{"compound": "magnesium chromite", "space_group": "Cmcm, no. 63", "observed": "MgCr2O4 (phase not stated): ordered moment = 2.63 μB (for Cr, 4.2 K)", "method": "r2SCANh", "spin moment of Cr [μB]": 2.38}
{"compound": "CuSiO3·H2O", "space_group": "R-3, no. 148", "method": "B3LYP", "bulk modulus [GPa]": 96}
{"compound": "alpha-TeO2", "space_group": "P41212", "system": "on the r2SCAN structure", "observed": "band gap = 3.69 eV (powder, 295 K, diffuse reflectance)", "method": "HISS", "theoretical band gap [eV]": 4.76}
{"compound": "zircon-type cerium(III) vanadate", "method": "r2SCAN+U", "elastic constant C33 [GPa]": 290, "elastic constant C44 [GPa]": 38.2, "elastic constant C66 [GPa]": 7.5}